First-principles data

## B1 strontium monotelluride
GLLB-SC results
average electron effective mass: 0.36 m_e

## kotulskite (palladium monotelluride), -1.2% uniaxial strain along [0001]
DFT (PBEsol) results
bulk resistivity × MFP, basal plane: 11.38 10⁻¹⁶ Ω m²
bulk resistivity × MFP, c direction: 6.782 10⁻¹⁶ Ω m²
strain energy: 1.181 meV atom⁻¹
tension-positive uniaxial stress: -1.483 GPa

## zinc-blende CdS (space group F-43m)
DFT (PBE) results
mean atomic volume: 26.1 Å3/atom
experiment: volume = 24.81 Å³/atom (diffraction)

## trigonal Au2CuIn (space group P3m1, #156)
DFT (PBEsol) results
lowest ω_opt(Γ) (< 0 if imaginary): 49.31 cm^-1

## cubic CdSr (space group Pm-3m, #221)
r2SCAN meta-GGA results
resistivity ρ at 300 K: 19.4 μΩ-cm

## rocksalt potassium iodide
PET-OMAD-S (machine-learned potential) results
shear modulus (VRH average): 5.42 GPa
VRH Young's modulus: 14.16 GPa
c11: 27.89 GPa
c12: 4.42 GPa
c44: 3.04 GPa
νH: 0.307
experiment: shear modulus = 5.97 GPa (rock salt, single crystal, 295 K, Hill average of single-crystal constants, ultrasonic pulse), Young's modulus = 15.34 GPa (NaCl structure, polycrystal, 298 K, Voigt-Reuss-Hill average of single-crystal constants, from single-crystal elastic constants), C11 = 27.1 GPa (ultrasonic pulse technique), C12 = 4.5 GPa (ultrasonic pulse technique), C44 = 3.7 GPa (295 K), Poisson's ratio = 0.265 (298.15 K)

## tetragonal Ga2InP3 (space group I-4m2, #119)
PET-OMAD-S (machine-learned potential) results
mean atomic volume: 21.8 Å3/atom

## B4 zinc(II) oxide
r2SCAN meta-GGA results
computed band gap: 1.23 eV
experiment: band gap = 3.3 eV (hexagonal)